First-principles data

When Cs2Na2SnSi11As8P4 (Pm) is calculated with DFT (r2SCAN), the net magnetic moment μ is 0.00 μB/atom.
We ran DFT (r2SCAN) on monoclinic Mg5CuGdSr5O12 (P2_1/m, no. 11) (remark: the magnetic order is undecided) and found that its net magnetic moment μ is 0.29 μB/atom.
We ran DFT (r2SCAN) on tetragonal GaFe11Y (P4/nmm, no. 129) and found that its average surface energy of the equilibrium crystal shape is 1.39 J m⁻², its surface area fraction of the dominant form on the equilibrium crystal shape is 54 %, its equilibrium crystal shape (ECS) flatness is 2.29, its equilibrium crystal shape (ECS) elongation is 1, its sphericity of the Wulff shape is 0.80 and its energy of formation for a particle 5 nanometres in size is 0.104 eV per atom.
We ran DFT (r2SCAN) on orthorhombic GaScN2 (Pna2_1, no. 33) and found that its volume is 12.8 Å³/atom.
We ran DFT (r2SCAN) on a hexagonal NbYN2(10-10) slab (P6_3/mmc, no. 194) and found that its γ_surf is 2.07 J m⁻².
We ran HSE06+D3 on AuI (P3221) and found that its volume is 30.9 Å³/atom. In experiments on AuI (P42/ncm), the volume is 32.48 Å³/atom (diffraction).
When hexagonal IrAl3Sc2Ba6O15 (P-6m2, no. 187) is calculated with DFT (r2SCAN), the net magnetic moment μ is 0.00 μB/atom.
When the (100) surface of KSnCl3 (Pnma) is calculated with r2SCAN+rVV10, the γ_surf is 0.17 J m⁻².
We ran r2SCAN+D4 on orthorhombic Bi2OS2 (Cmcm, no. 63) and found that its density is 7.58 g/cm^3 and its energy relative to competing phases is 21 meV per atom.
When a face-centered cubic platinum(1 1 1) slab is calculated with the study of adsorption in HSE06+D4 (starting from r2SCAN's structures), the hydrogen adsorption energy E_ads at the HSE06-D4 level is -0.71 eV, the energy of adsorption of CO from the D4-corrected HSE06 hybrid functional is -2.27 eV and the ΔΔE_ads(H − CO) with the D4-corrected HSE06 hybrid functional is 1.56 eV.
When monoclinic TcTl7P8O16F16 (C2/m, no. 12) is calculated with r2SCAN+rVV10 (remark: the magnetic order is undecided), the maximum local magnetic moment is 3.07 Bohr magnetons, the spontaneous magnetization is 0.06 T and the energy gain of the FM state over the most stable alternative spin configuration is 0.0 meV per magnetic atom.
We ran hybrid DFT (HSE06) on triclinic Ti17Hf5Bi2O48 (P1, no. 1) and found that its net magnetic moment μ is 0.00 μB/atom.